DFT results

PBEsol gives YSi2NbO8 (#82) ((100) biaxial strain, ε = -0.75%) a unit-cell parameter c of 10.52 Å, a ρ of 5.163 g/cm3, an avg. NN distance rNN of 1.738 Å, a shortest bond length from Si to its first coordination sphere of 1.653 Å, a maximum distance from Si to its first-shell neighbors of 1.664 Å and a relative change in the (100) interplanar spacing of 0.625 %. r2SCAN gives yttrium(III) oxide (#114) ((110) biaxial strain, ε = +0.8%) a strain-induced change in total energy of 0.694 meV/atom and a mean biaxial stress (tension positive) of 0.980 GPa. PET-OMat-S (machine-learned potential) predicts that V2La2O9 (#12) (remark: without LO-TO splitting) has a top zone-centre optical mode of 764 cm^-1. PBEsol predicts that Y2ScIn3N6 (C2) (+1.6% uniaxial strain along [001]) has a volume per atom of 13.1 A^3/atom. rev-vdW-DF2 predicts that NbTaHfSe6 (#156) has a volume per atom of 22.6 A^3/atom. SevenNet-l3i5 (machine-learned potential) gives Al5InP2As4 (#25) a formation energy of -0.49 eV atom⁻¹. As measured, GeSe (Pnma) has a volume of 22.57 Å³/atom (diffraction). revPBE predicts that rock salt germanium monoselenide (#225) has a volume per atom of 24.2 A^3/atom. MACE-MPA-0 (machine-learned potential) predicts that CsCl-type RuSi (Pm-3m) has a G_Hill of 119.2 GPa, a VRH-averaged elastic modulus E of 316.7 GPa, a stiffness matrix element C11 of 548.8 GPa, a stiffness matrix element C12 of 188.2 GPa and a stiffness matrix element C44 of 89.78 GPa. PBEsol predicts that ZrAl2SrO6 (#155) (under 4.5 GPa pressure) has an a-axis lattice constant of 5.227 Å, a unit-cell parameter c of 12.62 Å, a ρ of 5.485 g/cm3, an avg. NN distance rNN of 1.943 Å and a mean Sr-site bond distance (CN = 3) of 2.349 Å. r2SCAN+rVV10 predicts that ScGeBi3Te7 (#156) has an a-axis lattice constant of 4.304 Å, a unit-cell parameter c of 24.39 Å, a ρ of 6.948 g/cm3 and an avg. NN distance rNN of 3.000 Å. Experimentally, AlN (P63mc) has a volume of 10.43 Å³/atom (diffraction). rSCAN predicts that layered hexagonal aluminium nitride has a volume per atom of 9.7 A^3/atom. BLYP predicts that AlKTe2 (#156) has a theoretical bandgap of 0.00 eV. AM05 gives Pt4GeV (P-6m2) (+2.4% biaxial strain in the (0001) plane) an electronic density of states near the Fermi level (within about 0.2 eV) of 0.921 states/eV per atom, an electron spin polarization in an energy window around EF of 21.18 %, a maximum local spin moment of 0.852 μB, a strain-induced change in total energy of 21.21 meV/atom and a mean biaxial stress (tension positive) of 9.450 GPa. MACE-MPA-0 (machine-learned potential) predicts that HfNb2TiC4 (C2/m) (+1.2% biaxial strain in the (001) plane) has a strain-induced change in total energy of 6.234 meV/atom and a mean biaxial stress (tension positive) of 7.167 GPa. r2SCAN predicts that ordered In0.2Ga0.8As0.2Sb0.8 (#160) has a theoretical bandgap of 0.00 eV. r2SCAN gives MoVCl6 (#162) a maximum local spin moment of 1.916 μB. PBE predicts that Bi3SbSeTe5 (#8) has a formation energy of -0.21 eV atom⁻¹. PET-OMat-S (machine-learned potential) predicts that GeVCSn (#156) (remark: not the ground state; without LO-TO splitting) has a top zone-centre optical mode of 588 cm^-1. PET-OMat-S (machine-learned potential) gives MoVNbO8 (#8) (+2% uniaxial strain parallel to [001]) a strain-induced change in total energy of 1.075 meV/atom and a longitudinal stress in uniaxial tension (+) or compression (−) of 1.150 GPa. In experiments on Si (Fd-3m), the volume is 20.02 Å³/atom (diffraction). PBEsol predicts that 4H-elemental silicon (#194) has a volume per atom of 20.1 A^3/atom. PBE+D3(BJ) gives W4S5Se3 (Pm) (Pm order with 46% unlike pairs) a volume per atom of 18.3 A^3/atom. LDA gives ordered In0.25Ga0.375Al0.375N (#6) (ordering with Pm symmetry, 53% of pairs unlike) (remark: doubtful: it includes the strain energy of another functional's geometry) an energy relative to the Pm ordering with 60% unlike pairs of -0.385 meV/atom. PBEsol predicts that an ultrathin sheet of Zn2PBr (uniaxially strained by -0.75% along a shortest lattice vector) has a strain-induced change in total energy of 0.395 meV/atom and a uniaxial stress (tension positive) of -0.414 N/m. PBE predicts that ZrHf2C2N (#156) has a volume per atom of 12.4 A^3/atom. PBEsol predicts that Cu2Sc (#139) (under 2.5 GPa pressure) has a volumetric change of -2.081 %. Experimentally, GaInO3 (P63/mmc) has a volume of 11.42 Å³/atom (diffraction). MACE-MPA-0+D3(BJ) (machine-learned potential) predicts that GaInO3 (#8) has a volume per atom of 12.2 A^3/atom. PBEsol predicts that HfEr (#187) has a net magnetization of 1.15 Bohr magnetons per atom. PBE predicts that AlGaN2 (P3m1) (-1.5% uniaxial strain along [1-100], other dimensions held) has an avg. NN distance rNN of 1.912 Å, a shortest bond length from N to its first coordination sphere of 1.902 Å and a maximum distance from N to its first-shell neighbors of 1.976 Å. SevenNet-l3i5 (machine-learned potential) gives KLaIrO4 (I4mm) (remark: without LO-TO splitting) a top zone-centre optical mode of 561 cm^-1. SevenNet-0 (machine-learned potential) predicts that SnFeLiO4 (#119) has an elastic-constant Debye temperature TD of 395.1 K. r2SCAN predicts that ordered Y3In0.5Al0.5N4 (#12) (-0.75% uniaxial strain parallel to [100]) has a strain-induced change in total energy of 0.747 meV/atom and a longitudinal stress in uniaxial tension (+) or compression (−) of -2.341 GPa. PBE predicts that Hf2Si2PI (#99) has an a-axis lattice constant of 3.583 Å, a unit-cell parameter c of 9.365 Å, a ρ of 7.888 g/cm3 and an avg. NN distance rNN of 2.685 Å.